When TaMn₂Se₆ (#12) is calculated with r2SCAN+rVV10, the formation energy is -0.75 eV atom⁻¹.

When IrBi₅Ag₁₈Se₁₈ (#1) is calculated with r2SCAN+rVV10, the formation energy is -0.15 eV atom⁻¹.

When ZnTiNb2O8 (P2) is calculated with r²SCAN, the formation energy is -2.81 eV atom⁻¹.

In experiments on MgPt3 (Pm-3m), the formation enthalpy is -0.4612 eV/atom (powder, 298 K, solution calorimetry in tin). When MgPt3 (Pm-3m) is calculated with revTPSS, the formation energy is -0.53 eV atom⁻¹.